First-principles data

Calculations on MgGeP2 (P41212) with HSE06 yield a calculated bandgap of 1.84 eV. As measured, MgGeP2 (sphalerite, F-43m) has a band gap of 2.0 eV.
With HSE06, we obtain for Ba4O4Rb (I4/mmm) a calculated bandgap of 0.00 eV.
Calculations on Ag7ZnGa7MoTe4S12 (P1) with HSE06 yield a calculated bandgap of 1.44 eV.
With HSE06, we obtain for BeCN2 (Pna21) a calculated bandgap of 6.92 eV.
Calculations on MoO7Te2 (P21/c) with HSE06 yield a calculated bandgap of 3.52 eV.
With an optimally tuned hybrid with spin-orbit coupling, we obtain for wolframite-type indium orthovanadate a calculated bandgap of 3.07 eV.
Calculations on SrTeSe2 (P-421m) with HSE06 yield a calculated bandgap of 1.75 eV.
Calculations on CsGaGe4Se10 (I-4) with DD-RSH-CAM with spin-orbit coupling yield a calculated bandgap of 3.87 eV.
Calculations on Sr3Ir2O7 (C2/c) with r2SCAN yield a calculated bandgap of 0.12 eV. When Sr3Ir2O7 (tetragonal Ruddlesden-Popper n=2, Ccce) is measured, the band gap is 0.13 eV (quoted earlier experiment).
Calculations on Lu6O18PbY5 (Pm) with r2SCAN yield a calculated bandgap of 1.47 eV.
Calculations on PdSr (Cmcm) with r2SCAN yield a calculated bandgap of 0.00 eV.
With DD-r2SCANH with spin-orbit coupling, we obtain for LiSr2BiSe (P21/m) a calculated bandgap of 1.30 eV.
Calculations on Ac3IrMg (Cmcm) with PBEsol yield a calculated bandgap of 0.00 eV.
Calculations on La2MgO6Si (R-3) with HSE06 yield a calculated bandgap of 5.44 eV.
Calculations on LiTiO(AsO4) (P21/c) with HSE06 yield a calculated bandgap of 4.81 eV.
Calculations on Ac4S4SeTe (P2/m) (start: r²SCAN) with GW (G0W0@r2SCAN) yield a calculated bandgap of 3.61 eV.